MnO in P4_2/mmc, No. 131 by HSE06 (remark: not the ground state; doubtful; without LO-TO splitting) → highest optical phonon frequency at Γ 594 1/cm; vs experiment: MnO (rhombohedrally distorted rock salt, type-II antiferromagnetic, Fm-3m): highest zone-centre phonon 293.6 cm⁻¹ (single crystal, 4.3 K, inelastic neutron scattering)
Hf2V3Pt in R-3m, No. 166, uniaxially strained by +0.75% along [0001] by r2SCAN+D3(BJ) → mean atomic volume 16.1 Å^3/atom
Cu2SnBr6 in R-3, No. 148, at a pressure of 8 GPa by rVV10 (remark: without LO-TO splitting) → highest optical phonon frequency at Γ 208 1/cm
Sc2ZnAl in P4/mmm, No. 123, biaxial ε_∥ = +3%, (110) plane by HSE06 → wavenumber of the lowest-lying optical phonon at the Brillouin zone centre (negative if imaginary) 139.8 1/cm
TaNO in I41md, +1.5% biaxial strain in the (001) plane by r2SCAN → E_strain 7.073 meV atom⁻¹, average of the two in-plane principal stresses (tension taken as positive) 5.789 GPa
Si4GePt3 in R3, No. 146 by HSE06 (remark: doubtful: it includes the strain energy of another functional's geometry) → formation enthalpy -0.23 eV atom⁻¹
CoInSi in P21/m, +1% biaxial strain in the (010) plane by PET-OMat-S (machine-learned potential) → E_strain 2.094 meV atom⁻¹, average of the two in-plane principal stresses (tension taken as positive) 2.008 GPa
InGaPSb in Pmm2, No. 25 by PBEsol → wavenumber of the lowest-lying optical phonon at the Brillouin zone centre (negative if imaginary) 28.78 1/cm
Ti3Pd5 in P4/mmm, -1.6% biaxial strain in the (110) plane by PET-MAD-S 1.6 (machine-learned potential) → E_strain 8.090 meV atom⁻¹, average of the two in-plane principal stresses (tension taken as positive) -5.443 GPa
Ti5Cr in P-1 by optB88-vdW → density of states within about 0.2 eV of the Fermi energy 1.298 states/eV per atom
BaLaNb2O6 in P4/mmm, No. 123 by PBEsol+DMFT → highest long-lived on-site d-electron moment in the paramagnetic (PM) phase 0.278 Bohr magnetons, max. instantaneous d moment 1.547 Bohr magnetons, mass enhancement factor 1.254
Ba2N2F in C2/c, No. 15, biaxial ε_∥ = +1%, (001) plane by PET-MAD-S 1.6 (machine-learned potential) → wavenumber of the lowest-lying optical phonon at the Brillouin zone centre (negative if imaginary) 70.25 1/cm
CsY2TlSe4 in P-6m2, No. 187, uniaxially strained by -0.5% along [0001] by PBEsol → static ε_r 15.5
MgPbSn2S3Se in Pm by PET-OMAD-S (machine-learned potential) → Hill shear modulus 20.73 GPa, E_Hill 52.88 GPa, Poisson's ratio (Voigt–Reuss–Hill average) 0.276, longitudinal wave speed c_L in a polycrystal 3.438 km s⁻¹, isotropic aggregate V_S 1.914 km s⁻¹, Debye temperature (elastic) 221.1 K
V3Cu in Cmmm, No. 65, at a pressure of 20 GPa by r2SCAN → maximum first-shell bond length around vanadium 2.995 Å, volumetric change -8.622 %
Mn2GeS4 in I-42m, No. 121 by vdW-DF-cx (remark: doubtful: it includes the strain energy of another functional's geometry) → formation enthalpy -0.53 eV atom⁻¹